{"compound": "PtS", "space_group": "R3m, No. 160", "method": "r²SCAN", "volume [Å³/atom]": 17, "observed": "PtS (P42/mmc): volume 18.36 Å³/atom (diffraction)"}
{"compound": "ordered Si0.25Ge0.75C", "space_group": "P-43m, No. 215", "method": "HSE", "computed E_gap [eV]": 2.5}